* NaCdCl3 (No. 221): PBEsol calculated smallest direct gap 2.619 eV
* KNa2P (Pmmn): HSE06 E_f -0.33 eV per atom
* InAlPBi (No. 26): PET-OMat-S (machine-learned potential) (remark: without LO-TO splitting) highest Γ-point phonon frequency 360 cm^-1
* ZrScRh10 (No. 12): LDA mean density of states in a window of roughly ±0.4 eV centred on EF 1.161 states/eV per atom
* ordered Mg0.4Zn0.6O (No. 139), under biaxial strain of +2% in the (001) plane: PBEsol lowest optical phonon frequency at Γ (imaginary shown as negative) 97.20 cm^-1, average κL at 300 K 8.703 W/m-K, κ_lat ⊥ c at 300 K 8.934 W/m-K, mean phonon thermal conductivity κph at 300 K, excluding phonon-isotope scattering 8.777 W/m-K
* SrCaGe2Se4 (No. 10), under biaxial strain of +2.4% in the (001) plane: HSE06 calculated energy band gap 1.89 eV
* CaHg (No. 63): r2SCAN ρ 7.093 g/cm^3, average nearest-neighbor distance 3.142 Å, average of the 2 shortest interatomic distances from the Hg site 3.077 Å
* SrPb2S3 (P-3m1): PBEsol elastic stiffness c13 44.76 GPa, elastic stiffness c33 86.50 GPa, elastic stiffness c44 47.43 GPa, polycrystalline Poisson's ratio ν (Hill average) 0.267, aggregate compressional wave velocity VP 3.992 km s⁻¹, polycrystalline transverse sound velocity 2.251 km s⁻¹
* YBiO2I2 (No. 99): LDA E_f -2.25 eV per atom
* ScAu2Ga4 (R-3m): HSE06 E_f -0.42 eV per atom
* InP (indium phosphide) (No. 194): PET-OMat-S (machine-learned potential) volume 21.6 Å3/atom [measured: InP (F-43m): volume 25.03 Å³/atom (diffraction)]
* Mg2HgGe (No. 225): BLYP lowest optical phonon frequency at Γ (imaginary shown as negative) 65.00 cm^-1
* TaNi2Si2 (No. 139): r2SCAN+rVV10 volume 12.6 Å3/atom
* YMoGe (No. 129): HISS mean density of states in a window of roughly ±0.2 eV centred on EF 0.401 states/eV per atom, spin polarization ratio near the Fermi energy -39.59 %, highest spin magnetic moment among all atomic sites 0.216 μB
* LiNaZnS2 (No. 15): r2SCAN low-frequency dielectric constant 6.8
* Ga3NP2 (No. 44), under biaxial strain of +0.8% in the (001) plane: PBEsol longest Ga bond length in the first coordination shell 2.348 Å, strain perpendicular to the (001) plane -0.820 %
* ordered AlAs0.8Sb0.2 (No. 160): HSE06 CBM effective mass 0.32 m_0
* Ru2PtNi (No. 99): PBEsol calculated energy band gap 0.00 eV
* ordered Ga0.6In0.4Bi (No. 119): r2SCAN ρ 7.118 g/cm^3, average nearest-neighbor distance 2.798 Å, unit-cell parameter a 4.607 Å, c lattice constant 32.62 Å, average of the 4 shortest interatomic distances from the In site 2.899 Å
* YAlOSe2 (No. 129): PBEsol lowest optical phonon frequency at Γ (imaginary shown as negative) -102.2 cm^-1
* Hf2TiCoV4Ge4 (No. 38), pressurized to 15 GPa: r2SCAN volume 14.3 Å3/atom
* Zn2Al2Se5 (No. 164): rVV10 lowest optical phonon frequency at Γ (imaginary shown as negative) -84.75 cm^-1
* ordered ZrS1.5Te0.5 (No. 156), under biaxial strain of +1% in the (0001) plane: r2SCAN+rVV10 mean density of states in a window of roughly ±0.2 eV centred on EF 0.198 states/eV per atom, energy difference ΔE with respect to the unstrained lattice 1.993 meV per atom, average in-plane stress (tensile positive) 1.347 GPa
* Pb3MgSnS5 (No. 160), lattice fixed to that of Pb3CdSnS5: LDA calculated smallest direct gap 0.269 eV
* La2AuO2 (No. 139), lattice fixed to that of Y2AuO2: r2SCAN+rVV10 mean density of states in a window of roughly ±0.2 eV centred on EF 0.303 states/eV per atom
* B4AsP3 (P-43m): PBEsol empirical-model Hv 23.12 GPa, aggregate compressional wave velocity VP 10.03 km s⁻¹, polycrystalline transverse sound velocity 6.487 km s⁻¹, Debye temperature (elastic) 924.6 K
* beta-zirconium monosilicide: PET-OMAD-S (machine-learned potential) bulk modulus B 133 GPa
* InS (indium monosulfide) (No. 160): PBEsol on HSE06 bands + spin-orbit coupling basal-plane hole mobility at 300 K 24.40 cm²/(V s), c-axis hole mobility at 300 K 183.6 cm²/(V s), mean mobility of holes parallel to the strained plane at 300 K 24.40 cm²/(V s), hole mobility perpendicular to the strained plane at 300 K 183.6 cm²/(V s)
* LiMgH3 (No. 161): r2SCAN E_f -0.34 eV per atom
* Mo3Al2 (No. 127): PET-MAD-S 1.6 (machine-learned potential) volume 15.2 Å3/atom
* TaIrSn (No. 216): r2SCAN harmonic mean of the directional hole effective masses 0.682 m_0, Voigt–Reuss–Hill shear modulus 83.63 GPa, E_Hill 220.0 GPa, elastic stiffness c11 298.7 GPa, elastic stiffness c12 148.8 GPa
* CaRu2GeP (No. 107): r2SCAN electron-phonon resistivity at 300 K 26.7 μΩ cm